## Cu₂GeSe₃ [Cc, no. 9]
DFT (r2SCAN) results
formation energy: -0.30 eV per atom
expt.: formation enthalpy -173.9 kJ/mol, or -0.3004 eV/atom (powder, 298 K, EMF with a solid Cu+ electrolyte)